DFT results

- CaZnGa2Al (I-4m2), +3% biaxial strain in the (001) plane, other dimensions held: HISS calculated band gap Eg 0.00 eV
- LaOsSi3 (I4mm), -3% biaxial strain in the (001) plane: SCAN average volume per atom 17.4 A^3/atom
- zinc gallium oxide (Imma): EV93 (remark: doubtful) direction-averaged hole mass mh (harmonic mean) 1.865 m₀
- Cd2Zn5Te7 (R3m): Stillinger-Weber (force field) elastic stiffness c44 17.11 GPa, ν_VRH 0.319, polycrystalline P-wave velocity 3.674 km/s, polycrystalline transverse sound velocity 1.893 km/s, ΘD (elastic) 203.4 K
- BeZnPb2As4 (I-42m): PBEsol (remark: without LO-TO splitting) maximum zone-center phonon frequency (no LO-TO splitting) 485 cm^-1
- MgCeSn (I4/mmm), +3% biaxial strain in the (100) plane: r2SCAN average DOS within approximately ±0.2 eV of the Fermi level 0.443 states/eV per atom, spin polarisation in the vicinity of the Fermi level 39.98 %, highest spin magnetic moment among all atomic sites 1.060 μB, energy relative to the unstrained structure 14.91 meV atom⁻¹, avg. in-plane stress (+ = tension) 2.714 GPa; vs experiment: unstrained MgCeSn (Pnma): ordered moment 1.45 μB (for Ce, 2 K, neutron powder diffraction)
- manganese monotelluride (Cmc2_1): HSE06 net magnetic moment μ 0.00 Bohr magnetons per atom
- A-type yttrium sesquioxide (P-3m1): PET-OMat-S (machine-learned potential) average volume per atom 13.7 A^3/atom; vs experiment: Y2O3 (Ia-3): volume 14.89 Å³/atom (diffraction)
- In3Ga3N4Sb2 (P3m1): LDA (remark: doubtful: it includes the strain energy of another functional's geometry) formation energy -0.12 eV/atom
- Ti2PtNiAl2 (P-6m2): OFR2 average volume per atom 14.4 A^3/atom
- Hf2SiC (P6_3/mmc): MACE-MPA-0 (machine-learned potential) Hill-averaged shear modulus GH 100.6 GPa, VRH Young's modulus 250.8 GPa, elastic stiffness c11 268.7 GPa, elastic stiffness c12 101.6 GPa, elastic stiffness c13 112.4 GPa, elastic stiffness c33 299.6 GPa
- Tl2MgSiS4 (I-42m): PBEsol bulk modulus B 35 GPa